{"formula": "InGaAl2O6", "sg": "Cm, no. 8", "xc": "HSE06@PBE", "calculated lowest direct bandgap [eV]": 4.628}
{"formula": "silica", "sg": "I41/amd, no. 141", "xc": "DFT-PBE", "min. optical phonon freq. at Γ (imag. as negative) [cm-1]": 333.7}
{"formula": "PtNi3Al4", "sg": "R3", "xc": "DFT-PBEsol", "remark": "doubtful", "electronic density of states near the Fermi level (within about 0.2 eV) [states/eV per atom]": 0.258}
{"formula": "WZ indium phosphide", "xc": "PET-OMat-S+D3(BJ) (machine-learned potential)", "C44 [GPa]": 26.48, "Poisson's ratio (Voigt–Reuss–Hill average)": 0.289, "theoretical Vickers hardness (Hv, empirical model) [GPa]": 4.716, "longitudinal sound speed in the polycrystalline material [km s⁻¹]": 4.714, "transverse elastic wave velocity in the polycrystal [km s⁻¹]": 2.568, "Debye temperature from elastic constants [K]": 289.5, "experiment": "InP (F-43m): Poisson's ratio = 0.292 (isotropic average of measured elastic constants), Knoop hardness = 5.4 GPa, longitudinal speed of sound = 4.99 km/s, transverse speed of sound = 3.1 km/s; InP (zincblende, F-43m): Debye temperature = 321 K (300 K)"}
{"formula": "TiMo3N4", "sg": "P-6m2, no. 187", "xc": "PET-OMat-S (machine-learned potential)", "bulk modulus K [GPa]": 321}
{"formula": "zirconium titanate", "sg": "Cm, no. 8", "xc": "DFT-PBEsol", "shortest Ti–X distance (X in the first shell) [Å]": 1.774, "maximum first-shell Ti–neighbour separation r_max [Å]": 2.188}
{"formula": "KLiPbN2", "sg": "P-4m2, no. 115", "xc": "DFT-PBE", "isotropic shear modulus μ (Hill approximation) [GPa]": 18.15, "modulus of elasticity (Hill average) [GPa]": 47.55, "C11 [GPa]": 90.28, "C12 [GPa]": 28.73, "C13 [GPa]": 18.56, "C33 [GPa]": 68.14}
{"formula": "Sr3Ta2S7", "sg": "C2/m, no. 12", "case": "under 1 GPa pressure", "xc": "DFT-PBEsol", "remark": "doubtful", "electronic density of states near the Fermi level (within about 0.4 eV) [states/eV per atom]": 0.241}
{"formula": "spinel CdGa2O4", "sg": "Fd-3m", "case": "+0.5% biaxial strain in the (001) plane", "xc": "DFT-PBEsol", "remark": "without LO-TO splitting", "highest Γ-point phonon frequency [cm-1]": 691}
{"formula": "ilmenite-type ZnSnO3", "sg": "R-3", "xc": "DFT-PBEsol", "V/N [Å3/atom]": 11}
{"formula": "NiFe", "sg": "C2/m, no. 12", "case": "(100)-plane biaxial strain: +1.5%", "xc": "DFT (LDA)", "electronic density of states near the Fermi level (within about 0.2 eV) [states/eV per atom]": 0.898, "average electron speed at the Fermi level [10⁵ m/s]": 2.949, "spin polarisation near the Fermi level [%]": -62.32, "highest spin magnetic moment among all atomic sites [Bohr magnetons]": 2.650, "experiment": "unstrained NiFe (alloy, Fm-3m): ordered moment = 2.6 μB (for Fe, neutron diffuse scattering)"}
{"formula": "AlBP2", "sg": "P3m1, no. 156", "xc": "r2SCAN+D3(BJ)", "remark": "doubtful: it includes the strain energy of another functional's geometry", "enthalpy of formation [eV/atom]": -0.3}
{"formula": "Al3As2Sb", "sg": "P3m1, no. 156", "case": "lattice fixed to that of Ga3As2Sb", "xc": "SevenNet-l3i5 (machine-learned potential)", "remark": "without LO-TO splitting", "highest Γ-point phonon frequency [cm-1]": 366}
{"formula": "HfWO5", "sg": "I4mm, no. 107", "xc": "DFT-PBE", "remark": "doubtful", "directionally averaged hole effective mass (harmonic mean) [m_0]": 1.605}
{"formula": "WMoS3Se", "sg": "P3m1", "case": "-3% uniaxial strain along [1-100]", "xc": "PBE+D3(BJ)", "mean transverse strain ε_trans [%]": 0.541}
{"formula": "Sc2AlN3", "sg": "P-3m1, no. 164", "xc": "DFT-PBEsol", "static relative permittivity": 38}
{"formula": "Ti4Si3Ge", "sg": "P2/m, no. 10", "case": "under 15 GPa pressure", "xc": "DFT (LDA)", "electronic density of states near the Fermi level (within about 0.2 eV) [states/eV per atom]": 0.511}
{"formula": "Al2PAs", "sg": "R3m", "xc": "GFN1-xTB (tight binding)", "isotropic shear modulus μ (Hill approximation) [GPa]": 33.57, "modulus of elasticity (Hill average) [GPa]": 86.59, "C11 [GPa]": 122.1, "C12 [GPa]": 47.34, "C13 [GPa]": 37.94, "C33 [GPa]": 127.5}
{"formula": "NaTe2O6", "sg": "Fd-3m", "xc": "DFT-PBE", "V/N [Å3/atom]": 16}
{"formula": "SnSi2O6", "sg": "C222, no. 21", "case": "lattice fixed to that of GeSi2O6", "xc": "DFT-PBE", "effective mass of electrons [m_0]": 0.64}
{"formula": "Pd3Ga7", "sg": "Im-3m, no. 229", "xc": "PET-OMat-S (machine-learned potential)", "V/N [Å3/atom]": 18}
{"formula": "CaMn2Te3", "sg": "P-3m1, no. 164", "xc": "DFT-PBEsol", "remark": "not the ground state", "a [Å]": 4.137, "c [Å]": 10.29, "density [g/cm^3]": 5.800, "average distance from each atom to its closest neighbor [Å]": 2.893}
{"formula": "argutite (germania)", "xc": "DFT-PBE", "C33 [GPa]": 495.7, "C44 [GPa]": 130.1, "Poisson's ratio (Voigt–Reuss–Hill average)": 0.248, "longitudinal sound speed in the polycrystalline material [km s⁻¹]": 7.838, "transverse elastic wave velocity in the polycrystal [km s⁻¹]": 4.536, "Debye temperature from elastic constants [K]": 701.6, "experiment": "C33 = 599.4 GPa (single crystal, ultrasonics), C44 = 161.5 GPa (rutile structure, 298 K), Poisson's ratio = 0.256 (rutile, 293 K, Hill average of single-crystal elastic constants, ultrasonic pulse), longitudinal speed of sound = 8.56 km/s (rutile, 293 K, Hill average of single-crystal elastic constants, ultrasonic pulse), transverse speed of sound = 4.9 km/s (rutile, 298 K), Debye temperature = 870 K (tetragonal)"}
{"formula": "BaMnPBi", "sg": "I4/mmm, no. 139", "case": "ε_[001] = -4.5%, uniaxial", "xc": "DFT-PBE", "remark": "not the ground state", "electronic density of states near the Fermi level (within about 0.2 eV) [states/eV per atom]": 0.707, "spin polarisation near the Fermi level [%]": -20.74, "highest spin magnetic moment among all atomic sites [Bohr magnetons]": 3.387, "total energy per atom referenced to zero strain [meV per atom]": 10.93, "tension-positive uniaxial stress [GPa]": -2.609}
{"formula": "CrTiCN", "sg": "R3m, no. 160", "case": "(0001)-plane biaxial strain: +2%", "xc": "revPBE", "remark": "not the ground state", "net magnetic moment μ [μ_B/atom]": 0.5}
{"formula": "InGaPSb", "sg": "P3m1, no. 156", "case": "under 1.5 GPa pressure", "xc": "DFT-PBEsol", "min. optical phonon freq. at Γ (imag. as negative) [cm-1]": 36.92}
{"formula": "molybdenum diselenide", "case": "two-dimensional crystal", "xc": "hybrid DFT (HSE06)", "electron affinity (EA) [eV]": 3.5}
{"formula": "Mo4TiN5", "sg": "R-3m", "xc": "DFT-PBEsol", "enthalpy of formation [eV/atom]": -0.7}
{"formula": "RuWMo2", "sg": "Fm-3m, no. 225", "case": "lattice fixed to that of NbWMo2", "xc": "DFT-PBE", "average distance from each atom to its closest neighbor [Å]": 2.769, "avg. NN distance at the Ru site (8 neighbors) [Å]": 2.769}
{"formula": "Cu2FeSSe2", "sg": "P3m1, no. 156", "case": "ε_[11-20] = +2%, uniaxial", "xc": "DFT (r2SCAN)", "calculated bandgap [eV]": 0.0}
{"formula": "LaBiAl2O6", "sg": "P42/mcm, no. 132", "case": "ε_[100] = +0.5%, uniaxial", "xc": "PBEsol+D3", "calculated bandgap [eV]": 2.8}
{"formula": "TlAlH4", "sg": "C2/c", "xc": "DFT (r2SCAN)", "remark": "doubtful: it includes the strain energy of another functional's geometry", "enthalpy of formation [eV/atom]": 0.1}